Calculated properties

## Sc₂Pd₄ZnIn [No. 166]
PET-OMAD-S (machine-learned potential) results
VRH shear modulus G: 27.41 GPa
isotropic Young's modulus in the Voigt–Reuss–Hill (VRH) scheme: 76.74 GPa
C11: 194.3 GPa
C12: 104.4 GPa
C13: 85.21 GPa
C33: 211.0 GPa

## Y5ScRh3Pd3 [Imm2]
r2SCAN meta-GGA results
density of states within about 0.4 eV of the Fermi energy: 0.511 states/eV per atom
VRH shear modulus G: 35.71 GPa
isotropic Young's modulus in the Voigt–Reuss–Hill (VRH) scheme: 96.56 GPa
alloy formation enthalpy from the Fm3̄m parent compounds Sc₂RhPd and Y₂RhPd: 14.39 meV atom⁻¹
Poisson's ratio (Hill): 0.352
aggregate compressional wave velocity V_P: 4.506 km s⁻¹

## KHfO₃ [No. 15]
DFT (PBEsol) results
electron effective mass: 1.73 m₀

## Ca₃Mg₈La [No. 160], Cu atom occupying a Mg lattice site (site 1 of 4), 1 out of 32
HISS results
density of states within about 0.4 eV of the Fermi energy: 0.576 states/eV per atom

## MgZrCo₂ [No. 225]
EAM (force field) results
volume: 16.0 Å3/atom

## CrPS₄ [No. 12], Ge atom occupying a P lattice site, 1 out of 6
DD-RSH-CAM results
calculated largest energy gap near the Fermi level: 1.592 eV
cell spin magnetic moment: 17 μ_B
largest local magnetic moment (spin contribution): 3.014 μ_B
experiment: undoped CrPS4 (C2/m): optical gap 1.4 eV (optical absorption edge)

## zinc-blende CdS
PBEsol+D3(BJ) results
bulk elastic modulus: 67 GPa
experiment: CdS (P63mc): bulk modulus 62 GPa

## Zr₃VC₂ [No. 194], neutral interstitial Zr, supercell of 36 atoms
PBEsol+DMFT results
remark: not the ground state
largest screened d-shell local moment in the paramagnetic phase: 2.039 μ_B
largest instantaneous d-electron local moment: 2.718 μ_B

## Ca₄Pt₂Pd (101̄1) [No. 166], t_film = 8.3 Å
HSE06 hybrid DFT results
density of states within about 0.2 eV of the Fermi energy: 0.378 states/eV per atom

## SrYSe₂F (100) [No. 129], t_film = 6.1 Å
HISS results
calculated smallest valence-to-conduction band gap at the same k-point: 0.473 eV

## V3S4 [C2/m], (110) surface, 15.3 Å film
SCAN+rVV10 results
remark: not the ground state; doubtful: it includes the strain energy of another functional's geometry
γ_surf: 1.00 J/m^2

## CaMnIn₄S₈ [No. 160], Ga atom occupying an In lattice site (4-fold site), 1 out of 8
mTASK results
remark: not the ground state
density of states within about 0.4 eV of the Fermi energy: 0.026 states/eV per atom
spin polarization around the Fermi energy: 98.19 %
cell spin magnetic moment: 10 μ_B
largest local magnetic moment (spin contribution): 4.596 μ_B

## CN, thin film exposing the (010) face, approx. thickness 11 Å, Ge instead of the outermost C
WC results
density of states within about 0.2 eV of the Fermi energy: 0.186 states/eV per atom

## alpha-SrSiO3 [C2/c], H substituting for O (site 4 of 5), 1 in 18
HSE06 hybrid DFT results
calculated largest energy gap near the Fermi level: 6.239 eV
calculated HOMO-LUMO energy gap ΔE_HL: 0.000 eV

## Ta₂MoAlN₂ [No. 129], neutral C interstitial defect, vs. pure elements, 48 atoms/cell
DFT (PBEsol) results
remark: doubtful
defect formation enthalpy ΔH_f: 1.28 eV

## åkermanite-type Sr₂CuSi₂O₇, In atom occupying a Cu lattice site, 1 out of 4
DFT (PBEsol) results
substitution energy: -2.38 eV